First-principles data

compound; symmetry; system; functional; remark; result; observed
Ca3ScNSb2; Immm; -; r2SCAN; -; formation energy from the elements -1.38 eV/atom; -
rhombohedral TaMo2N3; R32, rhombohedral; -; LDA; -; DOS near E_F (about ±0.2 eV) 0.513 states/eV per atom; -
cubic perovskite RbCaH3; -; ε_biax = +0.8% in the (001) plane; AK13; doubtful; electron effective mass m* 0.89 mₑ; -
monoclinic CH6N4O4; P2_1/c, monoclinic; -; r2SCAN+D4; -; V/N 8.6 Å³ per atom; volume 9.09 Å³/atom (296 K, diffraction)
tetragonal SrAuSeF; P4/nmm, tetragonal; -; r2SCAN; without LO-TO splitting; highest-frequency Γ mode without LO–TO splitting 285 cm⁻¹; -
monoclinic Ti3Co2Ni; C2/c, monoclinic; uniaxially strained by -2.25% along [001], zero transverse strain; r2SCAN; -; "mean distance to the closest neighbouring atom 2.426 angstrom; smallest first-neighbour distance of nickel 2.407 angstrom; maximum distance from Ni to its first-shell neighbors 2.929 angstrom"; -
tetragonal TiCoNi2; P4/mmm, tetragonal; ε_biax = +2% in the (001) plane; PBEsol; -; V/N 11.4 Å³ per atom; -
monoclinic SnAu2SbBi2; Cm, monoclinic; -; PBEsol; -; DOS near E_F (about ±0.2 eV) 0.323 states/eV per atom; -